In the lab, Cs3AuO (P63/mmc) shows a volume of 37.49 Å³/atom (diffraction). When caesium auride oxide (R3c, No. 161) is calculated with r2SCAN+rVV10, the atomic volume is 36.0 Å³ per atom.
We ran r²SCAN on CsRu$_{2}$Sb$_{2}$ (I4/mmm, No. 139) and found that its density is 6.77 g cm⁻³, its E$_{hull}$ (compound itself excluded from the hull) is 104 meV/atom, its cohesive energy is 3.90 eV atom⁻¹ and its total density of states (TDOS) at E$_{F}$ is 0.65 per eV per atom.
We ran r²SCAN on BaMgPb (P4/nmm, No. 129) and found that its atomic volume is 34.2 Å³ per atom.
When SnBrF (Pnma, No. 62) is calculated with the Bethe-Salpeter equation (on r2SCAN's bands), the BSE binding energy of the lowest singlet exciton is 0.342 eV, the splitting between the lowest singlet and the lowest bright exciton is 0.000 meV, the energy difference ΔE between the first non-dark singlet state and the lowest singlet state is 0.000 meV, the total oscillator strength of the lowest bright exciton is 0.55 per nm³ and the f$_{osc}$ (first bright exciton, optimal polarization) is 1.7 per nm³.
When Ti2TcRu (P4/mmm) is calculated with r²SCAN, the line resistivity at 8 nm linewidth and 300 K (square cross-section, r2SCAN) is 20.7 micro-ohm cm.
We ran r²SCAN on α-YSF (P4/nmm) and found that its bulk elastic modulus is 114 GPa.
Experimentally, RuSbTe (P21/c) has a band gap of 0.5 eV. We ran HSE on arsenopyrite-type RuSbTe and found that its calculated min. direct gap is 1.27 eV.
When ordered BiTa$_{0.5}$Nb$_{0.5}$O$_{4}$ (C2, No. 5) is calculated with r²SCAN, the ε$_{elec}$ from r2SCAN is 6.02.